DFT results

According to DFT (r2SCAN), CdAl₂GeN₄ (#121) has a calculated band gap of 2.60 eV.
According to hybrid DFT (HSE06), TaAg8Ge7Si8P24 (Cm) has a calculated band gap of 0.37 eV.
According to r²SCAN+rVV10, inverse perovskite Ca₃SnO (ISPIN = 1) has a calculated band gap of 0.11 eV.
At the DFT (r2SCAN) level, trigonal Cr₅S₆ shows a calculated band gap of 0.00 eV.
At the DFT (r2SCAN) level, Nb₂Te₂Se (#12) shows a calculated band gap of 0.00 eV.
According to DFT (r2SCAN), Sr₂LaSbO₆ (#14) has a calculated band gap of 4.49 eV.
According to r²SCANh, Ca₈Ge₇VO₂₄ (#2) has a calculated band gap of 2.16 eV.
According to DFT (r2SCAN), Ag₈Al₇MoO₁₆ (silver aluminum molybdenum oxide) (#164) has a calculated band gap of 0.21 eV.
At the hybrid DFT (HSE06) level, karrooite (MgTi₂O₅) shows a calculated band gap of 4.49 eV. Measurements on it find a band gap of 3.6 eV (298 K).
According to hybrid DFT (HSE06), Cu2ZnSiTe2S2 (C2) has a calculated band gap of 1.83 eV.
According to hybrid DFT (HSE06), La₂Ga₄O₉ (lanthanum gallium oxide) (#55) has a calculated band gap of 4.57 eV.
According to B3LYP, Mg31GaGe16 (I-43m) has a calculated band gap of 0.00 eV.
At the DFT (r2SCAN) level, ZrTe₂ (zirconium telluride) (#227) shows a calculated band gap of 0.00 eV.
At the hybrid DFT (HSE06) level, PbGe3S4 (Pm) shows a calculated band gap of 1.38 eV.
At the hybrid DFT (HSE06) level, KNaTeO3 (P-3) shows a calculated band gap of 4.69 eV.
At the hybrid DFT (HSE06) level, Sn₃WO₆ (tin tungsten oxide) (#148) shows a calculated band gap of 1.13 eV.
At the DFT (r2SCAN) level, Bi₇Ga₁₆WS₃₂ (bismuth gallium tungsten sulfide) (#79) shows a calculated band gap of 1.33 eV.
At the hybrid DFT (HSE06) level, AgZn₂O(BO₃) (#14) shows a calculated band gap of 2.94 eV.
According to r²SCANh, ordered LaIn₀.₁₂₅Al₀.₈₇₅O₃ (#221) has a calculated band gap of 4.61 eV.
At the hybrid DFT (HSE06) level, VWO₄ (vanadium tungsten oxide) (#60) shows a calculated band gap of 0.00 eV.
At the PBE0 level, KSn(SO₄)F (#2) shows a calculated band gap of 5.82 eV.
According to hybrid DFT (HSE06), ordered Cd₀.₂Zn₀.₈Se (#160) has a calculated band gap of 1.95 eV. In experiments on Cd0.2Zn0.8Se (alloy, zincblende, F-43m), the band gap is 2.37 eV (film, 300 K, spectroscopic ellipsometry).
According to r²SCAN+rVV10, In3PTe3 (Pmn21) has a calculated band gap of 0.23 eV.
At the HSE06 with spin-orbit coupling level, chalcopyrite-type ZnSiP₂ shows a calculated band gap of 1.96 eV. Experimentally, ZnSiP2 (I-42d) has a band gap of 2.1 eV (chalcopyrite).
At the hybrid DFT (HSE06) level, ZnP₄ (zinc phosphide) (#92) shows a calculated band gap of 1.50 eV.
At the hybrid DFT (HSE06) level, LiCu₇Ga₈O₁₆ (lithium copper gallium oxide) (#1) shows a calculated band gap of 1.38 eV.
At the hybrid DFT (HSE06) level, GeAs2Se4 (Cm) shows a calculated band gap of 0.74 eV.
At the DFT (r2SCAN) level, the Mg-Hf-In compound Mg₂HfIn₃ (#123) shows a calculated band gap of 0.00 eV.
At the r²SCAN+D4 level, tetradymite-type Sb₂Te₂Se (#166) shows a calculated band gap of 0.55 eV. In the lab, it shows a band gap of 0.34 eV (296 K, optical transmission).
According to hybrid DFT (HSE06), SiTeS (#14) has a calculated band gap of 2.23 eV.
At the DFT (r2SCAN) level, Hf₂N₂S (#71) shows a calculated band gap of 2.48 eV.
At the hybrid DFT (HSE06) level, ordered GaSb₀.₅P₀.₅ (#115) shows a calculated band gap of 0.83 eV.